DFT results

PBEsol gives Ca2SrBaGe2 (#31) (on the lattice of BaSrCa2Sn2) (remark: without LO-TO splitting) a top optical phonon of 161 cm-1.
rVV10 gives Zr3S4Te2 (#164) (+0.5% biaxial strain in the (0001) plane) a theoretical band gap of 0.00 eV.
r2SCAN predicts that Al4AsSb3 (P-4m2) (+1% uniaxial strain along [100]) has a lattice constant c of 12.04 Å, a density of 4.075 g/cm³, a mean distance to the nearest neighbour of 2.610 Å, a shortest distance from Sb to its first shell of neighbours of 2.656 Å, a longest distance from Sb to its first shell of neighbours of 2.666 Å and a mean transverse strain of -0.247 %.
optB88-vdW predicts that Al3MgBa (#119) (remark: without LO-TO splitting) has a top optical phonon of 311 cm-1.
r2SCAN+D4 gives gallium(II) sulfide (#160) a theoretical band gap of 1.95 eV. When GaS (3-layer polytype, R3m) is measured, the band gap is 2.53 eV (nanostructure, optical).
PBEsol gives Cu2GeO3 (#44) a density of states within about 0.2 eV of the Fermi level of 0.135 states/eV per atom.
r2SCAN predicts that Ca3SiO (#74) (-3.6% uniaxial strain along [010]) has a longest distance from Ca to its first shell of neighbours of 2.373 Å and a mean transverse strain of 0.714 %.
rev-vdW-DF2 gives CuSr2 (#225) a bulk modulus of 19 GPa.